crystal	space group	case	method	result	experimental value
As2Se2Te	C2, no. 5	-	r²SCAN+D4	volume 30.3 Å³ per atom	-
Cl2HTi	C2/m, no. 12	double counting: following, kelvin: 600	PBEsol+DMFT at 600 K	magnetic ions' share of the states at the poorer edge of that gap 0.0 %	-
Cu3MnS2Se2	Cmm2, no. 35	-	r2SCAN	density 4.66 g/cm³; energy above competing phases 45 meV/atom; cohesive energy 3.65 eV/atom	-
PRuV	Pmmn, no. 59	-	PBEsol	computed band gap 0.00 eV	-
Na2CaHfH8	I-4	-	r2SCAN	density 3.20 g/cm³; energy above competing phases -1 meV/atom; cohesive energy 2.87 eV/atom	-
4H-GaP	P63mc	-	r²SCAN+rVV10	energy of formation -0.51 eV per atom	GaP (F-43m): formation enthalpy -100 kJ/mol (298 K, thermochemical tables)
Cs2CdIBr3	I4mm	-	r²SCAN+rVV10	energy of formation -1.58 eV per atom	-
MgO4S	P3_121, no. 152	-	DD-r²SCANH	excess of the least direct gap over the band gap by DD-r2SCANH 0.05 eV	-